First-principles data

| Compound | Space group | System | measured | Method | Remark | Result |
|---|---|---|---|---|---|---|
| ZrSnSe4 | P-3m1, #164 | +1.2% (0001) biaxial strain | - | PBE+D3(BJ) | - | E_strain 2.534 meV per atom; mean in-plane stress σ∥ (positive = tensile) 1.452 GPa |
| Sc2BiO4I | P4/mmm, #123 | - | - | rev-vdW-DF2 | - | average electron effective mass 0.87 m0 |
| ZrTi2N3 | I4/mmm, #139 | -1% (001) biaxial strain | - | PBEsol | - | lattice parameter a 3.047 Å; lattice parameter c 13.06 Å; mass density 6.271 g/cm3; average nearest-neighbour interatomic distance 2.084 Å; minimum distance from Zr to its nearest neighbors 2.155 Å; distance from Zr to its farthest first-shell neighbor 2.220 Å |
| ZrSi5N8 | I-4, #82 | uniaxial strain ε = +0.8% along [100] | - | PET-OMAD-S (machine-learned potential) | - | E_strain -0.100 meV per atom; σ (uniaxial, tension positive) -0.041 GPa |
| zinc blende SiGe | - | uniaxial strain ε = +2% along [111] | Si0.5Ge0.5 (diamond-type random alloy, Fd-3m): highest zone-centre phonon = 490 cm⁻¹ (film, 300 K, Raman scattering) | r2SCAN | without LO-TO splitting | highest-frequency Γ mode without LO–TO splitting 411 cm⁻¹ |
| BaCaSn2O6 | Pm, #6 | - | - | PBEsol | - | Sn-site bond length averaged over the 6 nearest neighbours 2.047 Å |
| KNaMg2As2 | P4mm, #99 | -1.5% (100) biaxial strain | - | PET-OMAD-S (machine-learned potential) | - | E_strain 2.377 meV per atom; mean in-plane stress σ∥ (positive = tensile) -1.082 GPa |
| Cs5Cl3Br2 | Cmmm, #65 | uniaxial strain ε = +1% along [010] | - | MACE-MPA-0 (machine-learned potential) | - | E_strain 0.155 meV per atom; σ (uniaxial, tension positive) 0.125 GPa |
| Co5Pd3Si2Ge2 | Pmm2, #25 | pressure: 4.5 GPa | - | PBE | - | density of states within about 0.4 eV of the Fermi energy 0.767 states/eV per atom; electron spin polarization in an energy window around EF -16.81 %; maximum local spin moment 0.594 μ_B |
| Ge2Si9C | P3m1, #156 | - | - | PBEsol | - | atomic volume 19.0 Å^3/atom |
| Ba2ScTaO6 | P4/mmm, #123 | - | Ba2ScTaO6 (Fm-3m): band gap = 4.66 eV (powder, diffuse reflectance) | r2SCAN | - | calculated Eg^dir 1.615 eV |
| chalcopyrite AgInS2 | I-42d | - | - | PBE | without LO-TO splitting | highest-frequency Γ mode without LO–TO splitting 300 cm⁻¹ |
| MnFe7 | Cmmm | -0.5% biaxial strain in the (010) plane | - | MEAM (force field) | - | atomic volume 11.7 Å^3/atom |
| SiC | P6_3/mmc, #194 | - | - | revTPSS | - | density of states within about 0.2 eV of the Fermi energy 0.105 states/eV per atom; E − EZB 681.8 meV per atom |
| Al4InN5 | R-3m, #166 | - | - | PBEsol | - | average electron effective mass 0.48 m0 |
| scheelite-type BaWO4 | I41/a | - | - | PBE | - | calculated Eg^dir 4.678 eV |
| NaLi2CuO2 | I4mm, #107 | (001) biaxial strain, ε∥ = +3%, ε⊥ = 0 | - | PBEsol | - | calculated Eg^dir 2.714 eV |
| TiSiC2 | P6_3mc, #186 | -2% (0001) biaxial strain | - | PBE | - | directionally averaged hole effective mass (harmonic mean) 0.413 m0; E_strain 10.67 meV per atom; mean in-plane stress σ∥ (positive = tensile) -7.287 GPa |
| Mg2TmMn9 | P6_3/mmc, #194 | - | - | PBE | - | atomic volume 14.3 Å^3/atom |
| Cu6SeS5 | P3m1, #156 | pressure: 1.5 GPa | - | MACE-MPA-0 (machine-learned potential) | - | atomic volume 17.3 Å^3/atom |
| Ba3ZrRuSnO9 | Amm2 | - | - | SevenNet-l3i5 (machine-learned potential) | - | atomic volume 14.5 Å^3/atom |
| NaCl-type CsI | - | - | CsI (CsCl type, Pm-3m): band gap = 6.1 eV (mostly low-temperature values) | GW (G₀W₀@PBE) | - | calculated band gap Eg 5.98 eV |
| Na2CuNiF6 | P4mm, #99 | - | - | r2SCAN | - | maximum local spin moment 1.760 μ_B |
| ScBi2FeO6 | R3 | - | - | PBEsol | - | formation energy from the elements -1.85 eV/atom |
| AgAlO2 | P3m1, #156 | - | AgAlO2 (3-layer polytype, R-3m): highest zone-centre phonon = 711 cm⁻¹ (powder, Raman) | MACE-MPA-0 (machine-learned potential) | without LO-TO splitting | highest-frequency Γ mode without LO–TO splitting 882 cm⁻¹ |
| FeGeO3 clinopyroxene | - | - | volume = 11.36 Å³/atom (diffraction) | PBE+U | - | atomic volume 11.9 Å^3/atom |
| SnSi4C3Ge2 | P3m1, #156 | - | - | GFN1-xTB (tight binding) | without LO-TO splitting | highest-frequency Γ mode without LO–TO splitting 715 cm⁻¹ |
| In3Al2GaSe6 | - | 2D slab, in-plane εxx = εyy = +2.25% | - | PBEsol | - | average nearest-neighbour interatomic distance 2.564 Å; vertical height h between the lowest and highest atoms 5.035 Å; minimum distance from Ga to its nearest neighbors 2.560 Å; distance from Ga to its farthest first-shell neighbor 2.630 Å |
| filled skutterudite LaFe4P12 | - | - | volume = 14.13 Å³/atom (diffraction) | PET-OMAD-S (machine-learned potential) | - | atomic volume 13.7 Å^3/atom |
| Cs2NaInCl6 | P4/mmm, #123 | pressure: 8 GPa | Cs2NaInCl6 (Fm-3m) at ambient pressure: optical gap = 4.9 eV (powder, UV-vis absorption) | SCAN | - | calculated Eg^dir 3.322 eV |
| Sn2PbSi5 | Pm | - | - | r2SCAN | doubtful | density of states within about 0.2 eV of the Fermi energy 0.015 states/eV per atom |
| Al4Te2SeS | P3m1, #156 | - | - | optB86b-vdW | - | calculated band gap Eg 0.91 eV |